Cu2CoSnS4 (C2)
functional: GGA-PBE
crystal density: 4.557 g/cc
nearest-neighbor distance averaged over all atoms: 2.302 angstrom
a-axis lattice constant: 7.632 angstrom
lattice constant b: 10.83 angstrom
unit-cell edge length c: 5.391 angstrom
∠(a, c) of the conventional cell: 134.9 degrees
experimental value: Cu2CoSnS4 (tetragonal, I-42m): density 4.577 g/cm³ (calculated from lattice parameters, X-ray)

tetragonal RuPdAl$_2$ (P4/mmm, #123)
functional: LDA
heat of formation: -0.87 eV atom⁻¹

tetragonal Sn$_3$CGe$_2$ (I$\bar{4}$m2, #119), +2.25% biaxial strain in the (001) plane, other dimensions held
functional: MACE-MPA-0 (machine-learned potential)
energy relative to the unstrained structure: 10.64 meV atom⁻¹
mean in-plane stress σ$_∥$ (positive = tensile): 2.934 GPa

monoclinic TaW$_3$Mo$_3$ (Cm, #8), +0.5% biaxial strain in the (001) plane
functional: LDA
calculated energy gap: 0.00 eV

orthorhombic TiZrO$_4$ (Cmmm, #65), on the lattice of HfZrO4
functional: GGA-PBEsol
remark: without LO-TO splitting
highest Γ-point phonon frequency: 695 1/cm
experimental value: unstrained TiZrO4 (alloy, Pbcn): highest zone-centre phonon 799 cm⁻¹ (Raman spectroscopy)

orthorhombic MgSiN$_2$
functional: GGA-PBEsol
effective mass of electrons: 0.36 m0

tetragonal NaLiH$_2$ (P4/mmm, #123)
functional: GGA-PBE
calculated minimum direct band gap: 3.967 eV

CaTiAsI (Pmm2)
functional: GGA-PBEsol
heat of formation: -0.59 eV atom⁻¹

tetragonal Al$_5$GaN$_6$ (P4/mmm, #123)
functional: r²SCAN
remark: doubtful
hole conductivity effective mass (directional harmonic mean): 0.595 m0

tetragonal BiOCl, +1.5% uniaxial strain along [110]
functional: PBE+D3(BJ)
average lateral strain: -0.526 %

tetragonal Rb$_2$KFeF$_5$ (P4/mbm, #127)
functional: PBE+U
a-axis lattice constant: 7.463 angstrom
unit-cell edge length c: 6.637 angstrom

monoclinic HfTi$_3$Si$_4$ (Pm, #6), -0.5% biaxial strain in the (001) plane
functional: GGA-PBEsol
a-axis lattice constant: 5.010 angstrom
lattice constant b: 3.636 angstrom
unit-cell edge length c: 6.593 angstrom
crystal density: 6.006 g/cc
nearest-neighbor distance averaged over all atoms: 2.485 angstrom
minimum first-shell distance around Ti: 2.539 angstrom

cubic Ti$_6$Ni$_7$Ga$_{16}$ (Fm$\bar{3}$m, #225), at 4.5 GPa
functional: GGA-PBEsol
atomic volume: 13.4 Å^3/atom

hexagonal Ca$_2$H$_3$AsO$_6$ (P$\bar{6}$2m, #189)
functional: r²SCAN
crystal density: 3.240 g/cc
nearest-neighbor distance averaged over all atoms: 1.444 angstrom
a-axis lattice constant: 6.599 angstrom
unit-cell edge length c: 3.453 angstrom

rhombohedral In$_2$GaAlS$_6$ (R3, #146)
functional: GGA-PBEsol
calculated energy gap: 0.93 eV

Ir2PtPdSi4 (Pm), -0.8% biaxial strain in the (001) plane
functional: r²SCAN
a-axis lattice constant: 5.422 angstrom
lattice constant b: 3.498 angstrom
unit-cell edge length c: 6.108 angstrom
crystal density: 11.44 g/cc
nearest-neighbor distance averaged over all atoms: 2.406 angstrom
minimum first-shell distance around Pt: 2.437 angstrom

rhombohedral AuInSSe (R3m, #160), at 4 GPa
functional: GGA-PBE
a-axis lattice constant: 3.888 angstrom
unit-cell edge length c: 18.71 angstrom
crystal density: 8.599 g/cc
nearest-neighbor distance averaged over all atoms: 2.704 angstrom
minimum first-shell distance around In: 2.705 angstrom
distance from indium to the furthest atom in its first coordination sphere: 2.808 angstrom

trigonal Zr$_2$S$_3$Se (P3m1, #156)
functional: vdW-DF-cx
atomic volume: 22.5 Å^3/atom

KNaTiO3 (C2/c), +1.5% uniaxial strain along [010]
functional: PET-OMAD-S (machine-learned potential)
energy relative to the unstrained structure: 0.777 meV atom⁻¹
applied uniaxial stress (σ > 0 for tension): 1.150 GPa

orthorhombic Ti$_2$GeSi$_3$ (C222, #21)
functional: GGA-PBE
a-axis lattice constant: 4.869 angstrom
lattice constant b: 8.370 angstrom
unit-cell edge length c: 8.634 angstrom
crystal density: 4.769 g/cc
nearest-neighbor distance averaged over all atoms: 2.549 angstrom

L10 NiFe, at 6 GPa
functional: PET-OMat-S (machine-learned potential)
softest optical mode frequency at q = 0 (negative if unstable): 238.8 1/cm

orthorhombic Cd$_3$ZnO$_4$ (Imm2, #44)
functional: GGA-PBE
remark: doubtful
D(E) averaged from about 0.2 eV below to about 0.2 eV above E$_F$: 0.021 states/eV per atom

trigonal HfVS$_4$ (P$\bar{3}$m1, #164)
functional: PBE+D3(BJ)
net magnetic moment μ: 0.17 μB/atom

trigonal Mo$_3$Si$_5$C$_8$ (P3m1, #156)
functional: r²SCAN
D(E) averaged from about 0.4 eV below to about 0.4 eV above E$_F$: 0.378 states/eV per atom

CdHfSi2O7 (C2)
functional: GGA-PBEsol
atomic volume: 12.2 Å^3/atom

tetragonal MnPtSn (P4$_2$/mmc, #131)
functional: GGA-PBEsol
calculated energy gap: 0.00 eV

Br₂MoP₂W (No. 187)
functional: PBE+D3(BJ)
D(E) averaged from about 0.2 eV below to about 0.2 eV above E$_F$: 0.798 states/eV per atom

Mg2Pt2TlHgSi2 (P3m1), +2.4% biaxial strain in the (0001) plane, other dimensions held
functional: GGA-PBE
nearest-neighbor distance averaged over all atoms: 2.711 angstrom
minimum first-shell distance around Tl: 3.213 angstrom
distance from thallium to the furthest atom in its first coordination sphere: 4.078 angstrom

cubic In$_4$PAs$_3$ (P$\bar{4}$3m, #215), +0.8% uniaxial strain along [111]
functional: GGA-PBEsol
energy relative to the unstrained structure: 0.415 meV atom⁻¹
applied uniaxial stress (σ > 0 for tension): 0.672 GPa

hexagonal NbSnS$_2$ (P6$_3$/mmc, #194), at 6 GPa
functional: r²SCAN
atomic volume: 19.7 Å^3/atom
experimental value: NbSnS2 (P63/mmc) at ambient pressure: volume 20.78 Å³/atom (diffraction)

ω-WB$_2$
functional: GGA-PBEsol
D(E) averaged from about 0.4 eV below to about 0.4 eV above E$_F$: 0.269 states/eV per atom

hexagonal AgCu$_2$Sn (P$\bar{6}$m2, #187)
functional: GGA-PBE
D(E) averaged from about 0.2 eV below to about 0.2 eV above E$_F$: 0.352 states/eV per atom
average electron speed at the Fermi level: 8.745 10⁵ m/s